AlGa4PAs4 (Cm); HSE06@PBE; calculated minimum direct energy gap: 1.814 eV
Nb2CN (R-3m); AM05; density of electronic states g(E) within roughly 0.2 eV on either side of the Fermi level: 0.310 states/eV per atom; average Fermi velocity: 7.250 10⁵ m/s
AlGaAsSb (R3m); HSE06; calculated energy band gap: 1.23 eV
CuLiS2 (Pnnm), -3% equibiaxial strain in (010); PET-OMAD-S+D3(BJ) (machine-learned potential); strain energy: 10.11 meV/atom; direction-averaged in-plane stress σip (positive for tension): -3.755 GPa
Ni3PtGe2Si2 (Pm), under biaxial strain of +1.5% in the (001) plane, other dimensions fixed; SevenNet-l3i5 (machine-learned potential); strain energy: 6.035 meV/atom; direction-averaged in-plane stress σip (positive for tension): 4.547 GPa
AlGa2BN4 (Cm); r2SCAN; effective mass of electrons: 0.32 m₀
LiCuCl2 (R-3m); PBE (remark: doubtful: the cell is unstable against strain in DFT); single-crystal elastic constant C11: 42.49 GPa; single-crystal elastic constant C12: 53.88 GPa; single-crystal elastic constant C13: 29.48 GPa; single-crystal elastic constant C33: 65.31 GPa; single-crystal elastic constant C44: -82.48 GPa
Ni3FeLi2O8 (R-3m), [0001] axis strained uniaxially by -1.5%; PBEsol (remark: doubtful); unit-cell parameter a: 5.688 Å; unit-cell edge length c: 13.57 Å; mass per unit volume: 4.897 g cm⁻³; nearest-neighbor distance averaged over all atoms: 1.887 Å; distance from lithium to the closest atom in its first coordination shell: 1.909 Å; maximum first-shell bond length around lithium: 1.929 Å
TiZrSr2O6 (Amm2); PBE; unit-cell parameter a: 8.019 Å; b lattice parameter: 5.800 Å; unit-cell edge length c: 5.877 Å; mass per unit volume: 4.986 g cm⁻³; nearest-neighbor distance averaged over all atoms: 2.078 Å
Ga3AlO6 (R3); SevenNet-l3i5+D3(BJ) (machine-learned potential); formation energy per atom: -2.20 eV per atom
GaInP2 (P3m1); GW (G₀W₀@PBE); calculated minimum direct energy gap: 1.315 eV; vs observed: GaInP2 (alloy, F-43m): band gap 1.9 eV (295 K)
Ni3S2 (nickel subsulfide) (R32), under biaxial strain of +3.6% in the (11-20) plane, other dimensions fixed; PBE; nearest-neighbor distance averaged over all atoms: 2.293 Å; distance from nickel to the closest atom in its first coordination shell: 2.291 Å; maximum first-shell bond length around nickel: 2.621 Å
WMoNb2S8, two-dimensional structure, isotropic in-plane strain of -1%; PBE; E_vac − E_VBM: 5.88 eV
HfTi2CN2 (P3m1), [0001] axis strained uniaxially by +3%; PET-OMAD-S (machine-learned potential); cell volume per atom: 10.4 Å^3/atom
MoNbN2 (P-3m1), -1.5% equibiaxial strain in (0001); PBEsol; unit-cell parameter a: 2.885 Å; unit-cell edge length c: 11.02 Å; mass per unit volume: 9.067 g cm⁻³; nearest-neighbor distance averaged over all atoms: 2.147 Å; distance from molybdenum to the closest atom in its first coordination shell: 2.126 Å; maximum first-shell bond length around molybdenum: 2.158 Å
AlN (P63/mmc); MACE-MPA-0 (machine-learned potential); G_VRH: 232.0 GPa; E_Hill: 542.9 GPa; E − EWZ: 275.4 meV/atom; vs observed: AlN (P63mc): shear modulus 127 GPa (ceramic); AlN (hexagonal, P63mc): Young's modulus 350 GPa (ceramic)
2D layered cesium antimony iodide, +2.4% equibiaxial strain in (0001); PBE; orientationally averaged electronic relative permittivity εr,∞: 4.936; long-wavelength index of refraction (isotropic average): 2.222
CoCl2 (cobalt chloride), two-dimensional structure, isotropic in-plane strain of +3.6%; r2SCAN; EA: 5.43 eV
GaInCu2O4 (P-3m1), -2.4% equibiaxial strain in (0001); PBE+D4; cell volume per atom: 12.0 Å^3/atom
Sc2GeSiO7 (Cm), +1.6% equibiaxial strain in (010); rigid-ion Morse (force field); strain energy: 4.111 meV/atom; direction-averaged in-plane stress σip (positive for tension): 3.389 GPa
NaBiS2 (R-3m); HSEsol; calculated energy band gap: 2.07 eV; vs observed: NaBiS2 (alloy, Fm-3m): band gap 1.4 eV (nanostructure, optical absorption)
Mg3S2Te (P3m1); SevenNet-0 (machine-learned potential); bulk modulus K: 43 GPa
TaScP2Cl2 (P-6m2); r²SCAN+D3(BJ); cell volume per atom: 19.3 Å^3/atom
Zr2Hf3N5 (I4/mmm), +6.75% [100]/[001] shear strain; r2SCAN; density of electronic states g(E) within roughly 0.2 eV on either side of the Fermi level: 0.286 states/eV per atom
GaLi3K2O4 (P21/c), +0.8% equibiaxial strain in (001); HSE06@PBE; calculated energy band gap: 5.03 eV
VSrEuO4 (I4mm), [100] axis strained uniaxially by +1%; PBEsol; largest local spin magnetic moment μ_spin: 6.416 μ_B; strain energy: 0.849 meV/atom; σ_uniaxial (tensile > 0): 2.305 GPa
beta-manganese pyrovanadate, [010] axis strained uniaxially by +1.2%; PBE; cell volume per atom: 12.7 Å^3/atom; vs observed: unstrained Mn2V2O7 (C2/m): volume 12.85 Å³/atom (diffraction)
h-scandium nitride (P63/mmc); LDA; bulk modulus K: 182 GPa; vs observed: ScN (Fm-3m): bulk modulus 221 GPa (powder, synchrotron XRD in a diamond anvil cell to 53.9 GPa)
CaF2 (calcium fluoride) (Fm-3m); GW (G₀W₀@LDA); calculated energy band gap: 10.75 eV; vs observed: band gap 11.6 eV
Ni2Sc2N3Cl3 (P-6m2); PBE; cell volume per atom: 15.2 Å^3/atom
Nb2CB (R-3m); LDA; density of electronic states g(E) within roughly 0.2 eV on either side of the Fermi level: 0.396 states/eV per atom; average Fermi velocity: 4.954 10⁵ m/s
HgPbTe2 (P3m1); PBE; effective mass of electrons: 0.10 m₀